{"compound": "KO8RhSe2", "space_group": "R-3", "method": "r2SCAN", "mean Bader basin volume (K) [Å³]": 21.2, "mean Bader basin volume (Rh) [Å³]": 11.6, "mean Bader basin volume (Se) [Å³]": 8.5, "mean Bader basin volume (O) [Å³]": 15.1}
{"compound": "Ca5MnO6", "space_group": "C2/m", "method": "r²SCAN+U", "energy above hull [meV/atom]": 16, "density [g/cm³]": 3.66}
{"compound": "CoPd2Se4", "space_group": "C2/m", "method": "r2SCAN", "energy of formation [eV per atom]": -0.3}
{"compound": "Sc(OH)2Cl", "space_group": "P21/m", "method": "r2SCAN", "r2SCAN gap without the coupling [eV]": 3.90}
{"compound": "Al3BaMg", "space_group": "I-4m2", "method": "r2SCAN", "bulk modulus [GPa]": 48}
{"compound": "Pd2AgZn2", "space_group": "P4/mbm", "method": "r2SCAN", "field gradient Vzz (Zn) [×10²¹ V/m²]": -2.62, "field gradient's asymmetry (Zn)": 0.79, "quadrupole coupling size (Zn) [MHz]": 7.73, "highest NQR line (Zn) [MHz]": 2.12}
{"compound": "Ga3La2Rh2", "space_group": "C2/m", "method": "r2SCAN", "volume [Å³ per atom]": 21}
{"compound": "C2H3O7PU", "space_group": "P21/c", "method": "HSE06", "calculated band gap [eV]": 4.3}
{"compound": "BFeMo", "space_group": "Pmma", "method": "r2SCAN", "net moment [μB per atom]": 0.0}
{"compound": "CuIrS2", "space_group": "C2/m", "method": "r2SCAN", "r2SCAN gap without the coupling [eV]": 0.50}
{"compound": "CaCl8Ga2", "space_group": "C2/c", "method": "r²SCAN+rVV10", "mean Bader basin volume (Ca) [Å³]": 13.6, "mean Bader basin volume (Ga) [Å³]": 10.7, "mean Bader basin volume (Cl) [Å³]": 31.3}
{"compound": "BPt2", "space_group": "P63/mmc", "method": "r2SCAN", "absorption of a small sphere in water (400 to 700 nm) [μm²/μm³]": 19, "absorption of a small sphere in water (700 to 1350 nm) [μm²/μm³]": 5.7}
{"compound": "C10H28Cl4P4Si", "space_group": "P-1", "method": "r²SCAN+rVV10", "volume [Å³ per atom]": 11, "expt.": "volume 11.06 Å³/atom (100 K, diffraction)"}
{"compound": "CoNi2", "space_group": "C2/m", "method": "r2SCAN", "net moment [μB per atom]": 1.1}
{"compound": "Co2O8PaU", "space_group": "I-4m2", "method": "r²SCAN+U", "energy above hull [meV/atom]": 101, "density [g/cm³]": 7.53}
{"compound": "Ga2Pd8Te", "space_group": "Immm", "method": "r2SCAN", "states at Fermi level with spin-orbit coupling [per eV per atom]": 0.38}
{"compound": "Cs3Ga4In5", "space_group": "I-4m2", "method": "r2SCAN", "hole mass (in the ab plane) [m_e]": 0.24, "hole mass (along c) [m_e]": 0.80}
{"compound": "FeRh5Zn2", "space_group": "I4/mmm", "method": "r2SCAN", "plasma frequency [eV]": 3.73, "rms Fermi velocity [×10⁵ m/s]": 3.58, "resistivity times mean free path [×10⁻¹⁶ Ω m²]": 14.1, "lowest plasma frequency [eV]": 2.33, "highest plasma frequency [eV]": 4.26, "resistivity times mean free path along best axis [×10⁻¹⁶ Ω m²]": 11.1}
{"compound": "Al4GeSr2Zn3", "space_group": "P-4m2", "method": "r2SCAN", "interband ε2 (0.5 eV)": 85, "interband ε2 (0.75 eV)": 50, "interband ε2 (1 eV)": 22, "interband ε2 (1.25 eV)": 15, "interband ε2 (1.5 eV)": 15, "interband ε2 (2 eV)": 25}
{"compound": "GeLaNRh2", "space_group": "Cmcm", "method": "r2SCAN", "shear modulus [GPa]": 58.7, "Young's modulus [GPa]": 158, "Poisson ratio": 0.34, "density [g/cm³]": 8.82, "hydrostatic bulk modulus [GPa]": 167, "universal anisotropy index": 0.31}
{"compound": "Co3MnNb2", "space_group": "P63/mmc", "method": "r2SCAN", "net moment [μB per atom]": 0.0}
{"compound": "KAl2(PO4)2(OH)·4H2O", "space_group": "Pba2", "method": "r²SCAN+rVV10", "bulk modulus [GPa]": 61}
{"compound": "MnSnTeO6", "space_group": "P321", "method": "r²SCAN+U", "electron density of states mass [m_e]": 0.20, "effective density of conduction states at 300 K [per cm³]": 2.3e+18, "distance to the next conduction band of its spin [eV]": 2.06, "distance to the conduction bottom of the other spin [eV]": 0.08, "hole mass [m_e]": 6.8, "hole density of states mass [m_e]": 5.4}
{"compound": "Fr2I6NaYb", "space_group": "Fm-3m", "method": "r²SCAN+rVV10", "sizes of spin moments (with spin-orbit coupling, Yb) [μB]": 0.58}